Calculated properties

InAlN2 [P3m1] | GGA-PBEsol (remark: doubtful) | static dielectric constant: 10.9
KSrCO3F [P-6m2], uniaxial [0001] strain of -0.75% | HSE06@PBE | calculated band gap: 6.02 eV; vs experiment: unstrained KSrCO3F (P-6m2): optical gap 6.36 eV (single crystal, UV transmission cut-off wavelength)
CoIr [P-3m1] | SCAN | magnetic moment: 0.97 μB per atom
ordered InP0.5As0.5 [P3m1] | GGA-PBE | lowest optical phonon at the zone centre (negative if imaginary): 43.64 cm⁻¹
ordered Sn0.6Ge0.4 [P4/mbm] | GGA-PBE | formation energy: 0.17 eV per atom
Zr3GeO8 [Pmmm], uniaxial [010] strain of +3% | GGA-PBE | electron effective mass: 0.33 electron masses
Hf2Nb3N5 [R-3m] | GGA-PBEsol | volume: 10.8 Å³ per atom
Nb3MoRu5Co3 [Pmm2], uniaxial [001] strain of +2% | revTPSS | volume: 13.9 Å³ per atom
Ru2MoSi6 [Immm] | PET-OMat-S (machine-learned potential) (remark: without LO-TO splitting) | highest zone-center phonon: 421 cm⁻¹
CoNi3GeSi3 [Pm] | GFN1-xTB (tight binding) (remark: doubtful: it relaxed to a cell whose proportions differ from the given one's by over 8%) | volume: 13.2 Å³ per atom
ZrWMo4N6 [P3m1], at 2 GPa | GGA-PBEsol | density of states within about 0.4 eV of the Fermi level: 0.410 states/eV per atom
Sr3HfTi2O9 [P4/mmm], -0.8% (110) biaxial strain | HSE | calculated smallest direct gap: 3.626 eV
1T-PtS2 | r²SCAN+rVV10 | calculated smallest direct gap: 1.022 eV
TaCu2 [Fd-3m] | GGA-PBEsol | density of states within about 0.2 eV of the Fermi level: 1.810 states/eV per atom
Pt2GeSi [P21/m], +1.5% biaxial strain in the (010) plane | RPBE | density of states within about 0.2 eV of the Fermi level: 0.274 states/eV per atom
CuTe, sheet | r²SCAN | density of states within about 0.2 eV of the Fermi level: 0.333 states/eV per atom
LaScSi2O7 [C2], at 4 GPa | PBE0 | calculated smallest direct gap: 7.622 eV
ScInAlN3 [Imm2] | GGA-PBEsol (remark: without LO-TO splitting) | highest zone-center phonon: 600 cm⁻¹
CuFeV4O12 [P-1], uniaxial [100] strain of +1% | r²SCAN | magnetic moment: 0.28 μB per atom
ordered Cs0.5Rb0.5PbI3 [P4/mmm] | GGA-PBEsol | calculated band gap: 1.20 eV
WSSe, nanosheet | r²SCAN (remark: doubtful) | ionization energy: 5.98 eV
δ′-NbN | GGA-PBE (remark: doubtful: it includes the strain energy of another functional's geometry) | energy relative to the wurtzite structure: -359.5 meV/atom
ordered Ge0.5Si0.5C [R3m] | r²SCAN | calculated band gap: 0.59 eV
CoIr2 [P-3m1] | GGA-PBEsol | volume: 13.0 Å³ per atom